Task: estimate the r2SCAN+U result for monoclinic NaTi$_2$O$_4$ (P2/m).
Answer: magnetic moment per atom 0.00 μ_B/atom

Task: estimate the r²SCAN result for orthorhombic barium monoferrite (Cmc2$_1$).
Answer: formation energy from the elements -2.19 eV atom⁻¹

Q: What does r2SCAN+U give for orthorhombic K$_2$Ni$_2$CoF$_9$ (Cmmm)?
A: The formation energy from the elements is -2.51 eV atom⁻¹.

Q: What does GGA-PBE give for Zr2S3 (P6322)?
A: The magnetic moment per atom is 0.11 μ_B/atom.

Task: estimate the HSE result for orthorhombic sodium hydroselenide (Ama2).
Answer: theoretical VBM–CBM gap 3.70 eV

Q: What does GGA-PBE give for orthorhombic Rb$_2$SnBi$_2$ (Ibam)?
A: The average volume per atom is 47.7 A^3/atom.

When CoAl2O4 (Fd-3m) is measured, the highest zone-centre phonon is 751 cm⁻¹ (powder, Raman).
Task: estimate the harmonic phonons (r2SCAN+U, with PBE+U's Born charges) result for cubic cobalt(II) aluminate (Fd-3m).
Answer: minimum Γ-point optical phonon frequency using r2SCAN with a Hubbard U correction (imaginary modes negative) 205 cm^-1, highest Γ-point phonon frequency without LO-TO splitting (r2SCAN+U) 785 cm^-1, lowest phonon frequency at cell-doubling wave vectors (r2SCAN+U, negative if imaginary) 120 cm^-1, imaginary soft-mode frequency from r2SCAN with a Hubbard U correction (most negative value, 0 if none) 0 cm^-1, upper limit of the r²SCAN+U phonon spectrum 814 cm^-1 and ⟨ω$_{ph}$⟩ (r2SCAN+U) 451 cm^-1

Task: estimate the HSE result for Sr2NH (R-3m).
Answer: theoretical E$_g$^dir 2.72 eV

Task: estimate the GGA-PBE result for LaPdP (P63/mmc).
Answer: theoretical VBM–CBM gap 0.00 eV

Q: What does optB86b-vdW give for orthorhombic SnGeS$_2$ (Pmc2$_1$)?
A: The average volume per atom is 22.2 A^3/atom.

Q: What does r²SCAN give for rhombohedral BiAuS$_2$ (R-3m)?
A: The average volume per atom is 28.6 A^3/atom.

Q: What does rev-vdW-DF2 give for GeS2 (P42/nmc)?
A: The magnetic moment per atom is 0.00 μ_B/atom.

Q: What does r²SCAN give for orthorhombic NaTcO(PO$_4$) (Pna2$_1$)?
A: The max. atomic moment is 1.29 Bohr magnetons, the magnetic polarization J is 0.00 T and the energetic preference for ferromagnetism over the lowest-lying alternative ordering is -304 meV per magnetic atom.

Q: What does PBE force theorem, Monte Carlo give for LiFeCr4Se8 (F-43m) (transition: Curie)?
A: The force-theorem Curie point is 293 K.

Task: estimate the HSE result for PbIF (P4/nmm).
Answer: magnetic moment per atom 0.00 μ_B/atom

Q: What does r²SCAN give for Rb2OsTaO6 (Fm-3m)?
A: The formation energy from the elements is -2.09 eV atom⁻¹.

Task: estimate the r²SCAN result for K2Hg2MnS4 (C2/c).
Answer: average volume per atom 25.7 A^3/atom

Q: What does r²SCAN give for BaAu2O2 (I41/amd)?
A: The magnetic moment per atom is 0.00 μ_B/atom.

Task: estimate the r²SCAN result for LiSiBO4 (Pc).
Answer: theoretical VBM–CBM gap 7.13 eV

Q: What does r2SCAN+rVV10 give for hexagonal KCuTe (P6$_3$/mmc)?
A: The shear modulus is 23 GPa and the elastic modulus (E) is 56 GPa.

Task: estimate the r²SCAN result for monoclinic Cs$_2$NaFe$_3$O$_6$ (C2).
Answer: density ρ 4.45 g cm⁻³ and cohesion energy 4.54 eV atom⁻¹

Q: What does PBE+D3 give for monoclinic NbSCl$_3$ (C2/c)?
A: The density ρ is 3.15 g cm⁻³.

Task: estimate the r²SCAN result for tetragonal KSiB$_2$ (I4/mmm).
Answer: compression modulus 44 GPa

Q: What does HSE give for NaCoN (P42/mmc)?
A: The HSE06 band gap is 1.90 eV.